DFT results

With r²SCAN, we obtain for Cu4O3 in I41/amd a volume of 11.8 Å³/atom. In the lab, Cu4O3 (I41/amd) shows a volume of 12.09 Å³/atom (diffraction).
With r²SCAN, we obtain for Nb2S8TiZr in C2/m a volume of 21.1 Å³/atom.
Calculations on Mo2Br3Cl3 in Amm2 with r2SCAN+U+rVV10 yield a volume of 27.9 Å³/atom.
Calculations on BaCdS2 in P3m1 with r²SCAN yield a volume of 29.8 Å³/atom. Experiment gives BaCdS2 (Pnma) a volume of 26.38 Å³/atom (diffraction).